Calculated properties

We ran LDA on Fe3Ge in Pm-3m (remark: without LO-TO splitting) and found that its ω_max(Γ) is 298 1/cm.

When LiPdSn2 in Fm-3m (on the lattice of LiPdGa2) is calculated with MACE-MPA-0 (machine-learned potential) (remark: without LO-TO splitting), the ω_max(Γ) is 431 1/cm.

We ran PET-OMAD-S (machine-learned potential) on orthorhombic Nb₇MoN₈ in No. 47 (remark: without LO-TO splitting) and found that its ω_max(Γ) is 610 1/cm.

We ran SevenNet-0 (machine-learned potential) on HfSiC2 in P63mc (remark: without LO-TO splitting) and found that its ω_max(Γ) is 795 1/cm.

We ran PBE+D3(BJ) on 1T-TiTe₂ in No. 164 (under biaxial strain of +2% in the (0001) plane) (remark: without LO-TO splitting) and found that its ω_max(Γ) is 273 1/cm.

We ran PBE+D3(BJ) on rhombohedral Sb₂Te₃ in No. 166 (remark: without LO-TO splitting) and found that its ω_max(Γ) is 169 1/cm. When it is measured, the highest zone-centre phonon is 165 cm⁻¹ (rhombohedral, Raman spectroscopy).

When hexagonal ordered Zn₀.₈₇₅Mg₀.₁₂₅ in No. 187 is calculated with PET-OMat-S (machine-learned potential) (remark: without LO-TO splitting), the ω_max(Γ) is 272 1/cm.

We ran r²SCAN+D3(BJ) on hexagonal GaS (under biaxial strain of +1.5% in the (0001) plane) (remark: without LO-TO splitting) and found that its ω_max(Γ) is 357 1/cm. Experiment gives unstrained GaS (β, P63/mmc) a highest zone-centre phonon of 357.6 cm⁻¹ (298 K, A1g mode, Raman).

We ran GGA-PBEsol on trigonal ordered In₀.₅Ga₀.₅Sb in No. 156 (under biaxial strain of +2% in the (0001) plane) (remark: without LO-TO splitting) and found that its ω_max(Γ) is 198 1/cm.

We ran GGA-PBE on hexagonal ZnTe in No. 181 (under biaxial strain of +2.25% in the (0001) plane) (remark: without LO-TO splitting) and found that its ω_max(Γ) is 178 1/cm. Measurements on unstrained ZnTe (zinc blende, F-43m) find a highest zone-centre phonon of 177 cm⁻¹ (single crystal, 300 K, off-resonance Raman).

We ran r²SCAN on rhombohedral PbCO₃ in No. 160 (remark: without LO-TO splitting) and found that its ω_max(Γ) is 1381 1/cm. When PbCO3 (Pnma) is measured, the highest zone-centre phonon is 1477 cm⁻¹ (298 K, Raman spectroscopy).

When rutile HfO₂ (under biaxial strain of +3% in the (001) plane) is calculated with PET-OMat-S (machine-learned potential) (remark: without LO-TO splitting), the ω_max(Γ) is 721 1/cm. Measurements on unstrained HfO2 (monoclinic, P21/c) find a highest zone-centre phonon of 774 cm⁻¹ (highest Raman-active mode, Raman spectroscopy).

We ran revPBE on NaNbS2 in P63/mmc (-2.25% biaxial strain in the (0001) plane) (remark: without LO-TO splitting) and found that its ω_max(Γ) is 414 1/cm.

When half-Heusler NbFeBi in F-43m is calculated with BLYP (remark: without LO-TO splitting), the ω_max(Γ) is 213 1/cm.

We ran PET-OMat-S (machine-learned potential) on orthorhombic PbCd₂BeSe₄ in No. 25 (remark: without LO-TO splitting) and found that its ω_max(Γ) is 510 1/cm.

When tetragonal TaTlCa₂O₆ in No. 123 is calculated with SevenNet-0 (machine-learned potential) (remark: without LO-TO splitting), the ω_max(Γ) is 803 1/cm.